{"formula": "In₅AlAs₂Sb₄", "sg": "P3m1", "case": "+2% biaxial strain in the (0001) plane, other dimensions held", "xc": "B3PW91", "calculated band gap [eV]": 0.42}
{"formula": "Ta₂O₅", "sg": "Cmmm", "case": "+2% biaxial strain in the (001) plane", "xc": "optB88-vdW", "calculated band gap [eV]": 2.16, "experiment": "unstrained Ta2O5 (phase not stated): band gap = 4.0 eV (approximate)"}
{"formula": "Nb₂Co₂GaBi", "sg": "I4̄2d", "xc": "DFT-HSE06", "calculated band gap [eV]": 1.33}
{"formula": "FeSi-type RuSi", "sg": "P213", "xc": "WC", "calculated band gap [eV]": 0.22, "experiment": "band gap = 0.26 eV (electrical transport)"}
{"formula": "ScCo₂Sn", "sg": "Fm3̄m", "xc": "DFT-HSE06", "calculated band gap [eV]": 0.00}
{"formula": "CrB-type YSi", "sg": "Cmcm", "case": "-3% uniaxial strain along [010]", "xc": "optPBE-vdW", "calculated band gap [eV]": 0.00, "experiment": "unstrained YSi (Cmcm): band gap = 0 eV (metallic, no gap)"}
{"formula": "RhAsTe", "sg": "P213", "xc": "DD-RSH-CAM+SOC", "calculated band gap [eV]": 0.75}
{"formula": "RbBa2O6At", "sg": "R-3", "xc": "LAK", "calculated band gap [eV]": 1.93}
{"formula": "NbTa₂Mo₅", "sg": "I4/mmm", "xc": "HISS", "calculated band gap [eV]": 0.00}
{"formula": "Cu₃Ni₃Sn₂", "sg": "Fmmm", "case": "+3% biaxial strain in the (100) plane, other dimensions held", "xc": "HISS+SOC", "remark": "doubtful: it relaxed to a cell whose proportions differ from the given one's by over 8%", "calculated band gap [eV]": 0.00}
{"formula": "InGa₃PSb₂As", "sg": "Pmm2", "case": "-3% uniaxial strain along [001]", "xc": "MS1", "calculated band gap [eV]": 0.15}
{"formula": "HfTiVN₃", "sg": "P3m1", "case": "+0.8% biaxial strain in the (0001) plane", "xc": "PBEsol+DMFT", "calculated band gap [eV]": 0.00}
{"formula": "Cu2Sb-type MnAlGe", "sg": "P4/nmm", "case": "+2% biaxial strain in the (110) plane, other dimensions held", "xc": "DFT-PBEsol", "calculated band gap [eV]": 0.00, "experiment": "unstrained MnAlGe (P4/nmm): band gap = 0 eV (metallic, no gap)"}
{"formula": "K₂Tl₃InBr₆", "sg": "C2", "xc": "DFT (LDA)", "calculated band gap [eV]": 2.40}
{"formula": "Ba₂ZnO₂Br₂", "sg": "C2/m", "xc": "HISS+SOC", "calculated band gap [eV]": 5.83}
{"formula": "PdSe2", "sg": "P21/c", "case": "at 1 GPa", "xc": "DFT-HSE06", "calculated band gap [eV]": 0.00, "experiment": "PdSe2 (orthorhombic, Pbca): band gap = 0.4 eV (polycrystal, thermal gap, p-type)"}
{"formula": "LaCu₄Ag₂", "sg": "I4/mmm", "xc": "vdW-DF-C09", "calculated band gap [eV]": 0.00}
{"formula": "MgBeSe₂", "sg": "P4̄m2", "xc": "AM05", "calculated band gap [eV]": 2.78}
{"formula": "CdSnSe", "sg": "P3m1", "xc": "AM05", "calculated band gap [eV]": 0.00}
{"formula": "NbInPb", "sg": "Cmcm", "case": "on the lattice of NbInSn", "xc": "DFT-HSE06", "calculated band gap [eV]": 0.00}
{"formula": "TiMg", "sg": "P4/nmm", "xc": "DFT-HSE06", "calculated band gap [eV]": 0.00}
{"formula": "HfSnO₄", "sg": "C2/c", "case": "-0.75% biaxial strain in the (100) plane", "xc": "r2SCAN+SOC", "calculated band gap [eV]": 3.98}
{"formula": "ordered Mg₀.₅Cd₀.₅O", "sg": "R3m", "case": "+2.4% biaxial strain in the (0001) plane", "xc": "B1WC", "calculated band gap [eV]": 2.00}
{"formula": "V2TiWS8", "sg": "Pmm2", "xc": "DFT (LDA)", "calculated band gap [eV]": 0.00}
{"formula": "MgHg₂S₃", "sg": "Cm", "xc": "optB86b-vdW", "calculated band gap [eV]": 0.54}
{"formula": "In₂AlAsSb₂", "sg": "I4̄m2", "case": "+1.5% biaxial strain in the (001) plane", "xc": "TPSSh", "calculated band gap [eV]": 0.54}
{"formula": "K₂HgTe₂", "sg": "I4/mmm", "xc": "HSEsol", "calculated band gap [eV]": 2.10}
{"formula": "BaBiSbO₆", "sg": "P312", "xc": "DFT-PBEsol", "calculated band gap [eV]": 1.82}
{"formula": "NiAu₂CuSn₂", "sg": "Immm", "case": "+1.5% uniaxial strain along [001]", "xc": "DFT-HSE06", "calculated band gap [eV]": 0.00}
{"formula": "NaLi₂YAs₂", "sg": "P3̄m1", "xc": "DFT-HSE06", "calculated band gap [eV]": 0.90}
{"formula": "B₃AlSb₄", "sg": "Pm", "xc": "DFT (LDA)", "calculated band gap [eV]": 0.00}
{"formula": "NbW", "sg": "Fd3̄m", "case": "-2% uniaxial strain along [001]", "xc": "DFT-HSE06", "calculated band gap [eV]": 0.00}